trigonal IPTe in P3m1 by PET-MAD-S 1.6+D3(BJ) (machine-learned potential) -> volume 29.6 A^3/atom
tetragonal Al$_{2}$InP$_{3}$ in I-4m2 by GFN1-xTB (tight binding) -> volume 23.1 A^3/atom
tetragonal ordered Ga$_{2}$SnTe$_{0.5}$S$_{0.5}$ in I-4 by OFR2 -> volume 26.6 A^3/atom
triclinic ordered Sn$_{0.5}$Si$_{0.25}$Ge$_{0.25}$Se$_{2}$ in P-1 by rVV10 (remark: doubtful: it relaxed to a cell whose proportions differ from the given one's by over 8%) -> volume 25.1 A^3/atom
O in Cmcm, at 3 GPa by SCAN+rVV10 -> volume 9.9 A^3/atom
TaVCu6Zn4 in I4/mmm, at 5 GPa by r²SCAN -> volume 12.4 A^3/atom
monoclinic CdInSc$_{2}$ in C2/m by HSE -> volume 22.2 A^3/atom
cubic Cu$_{2}$LiSi in Fm-3m, at a pressure of 10 GPa by LDA -> volume 10.3 A^3/atom; vs measured: Cu2LiSi (Fm-3m) at ambient pressure: volume = 12.04 Å³/atom (diffraction)
hexagonal strontium selenide in P6$_{3}$/mmc by PET-OMAD-S+D3(BJ) (machine-learned potential) -> volume 28.9 A^3/atom; vs measured: SrSe (Fm-3m): volume = 30.23 Å³/atom (diffraction)
trigonal Al$_{3}$Cu$_{2}$ in P-3m1, uniaxial [11-20] strain of -1% by HSE -> volume 14.7 A^3/atom
trigonal KS$_{2}$Sc in P-3m1 by HISS -> volume 23.1 A^3/atom; vs measured: KS2Sc (R-3m): volume = 22.76 Å³/atom (292 K, diffraction)
tetragonal ordered Mg$_{0.5}$Cd$_{0.5}$SiAs$_{2}$ in I-4, uniaxial [110] strain of +1.2% by r²SCAN -> volume 23.7 A^3/atom